DFT results

Calculations on PbSiGe2 (space group P-4m2) with rSCAN yield a volume of 26.2 A^3/atom. Experimentally, LiMgPdSn (F-43m) has a volume of 16.54 Å³/atom (diffraction). With PBEsol, we obtain for LiMgPdSn (space group F-43m, cubic) a volume of 16.6 A^3/atom. With r2SCAN, we obtain for ZrTaC2 (space group P-6m2) a volume of 12.0 A^3/atom. Calculations on RuIr (space group P-3m1) with optB88-vdW yield a volume of 14.3 A^3/atom. In the lab, MgCu2 (Fd-3m) shows a volume of 14.42 Å³/atom (diffraction). With MACE-MPA-0 (machine-learned potential), we obtain for MgCu2 (space group Fd-3m, cubic) a volume of 14.6 A^3/atom. With PBE, we obtain for TaTiC2 (space group P4/mmm) (1 + 1 superlattice) a volume of 10.7 A^3/atom. Experiment gives unstrained Hf2Pd (I4/mmm) a volume of 19.48 Å³/atom (diffraction). With revPBE, we obtain for Hf2Pd (space group I4/mmm, tetragonal) (+1% (001) biaxial strain) a volume of 20.1 A^3/atom. With LDA, we obtain for Sb2AlP3 (space group I-4m2, tetragonal) a volume of 24.4 A^3/atom.